HSE gives cubic Y2O3 (No. 206) a calculated min. direct gap of 5.68 eV and a calculated band gap with SOC of 5.65 eV. Experimentally, it has an optical gap of 5.61 eV (polycrystal, Tauc analysis of the UV absorption edge) and a band gap of 5.8 eV.
r²SCAN predicts that Ni1 Ta1 (No. 63) has a compression modulus of 231 GPa.
r²SCAN gives Ag3 Pm1 Te3 (0001) (No. 148) a surface energy per unit area of 0.36 J/m².
r²SCAN+rVV10 gives Ga2 Mg2 S3 Te2 (No. 164) a V/N of 23.9 Å³/atom.
r²SCAN predicts that Ni3 Pd1 Sn4 (011) (No. 11) (ISPIN = 1) has a surface energy per unit area of 1.23 J/m².
r²SCAN predicts that the (11-23) surface of Ti3O (P312) has a WF of 3.78 eV.
r²SCAN predicts that Y4SeS2 (R-3m) has a calculated density of 4.89 g/cm³, an E_compound − E_competing phases of -1 meV per atom, a cohesive energy of the solid of 5.44 eV atom⁻¹ and an electronic DOS g(EF) of 0.41 per eV per atom.
r²SCAN predicts that the (112) surface of NiZnGa (P42/mmc) (no spin) has a WF of 4.63 eV.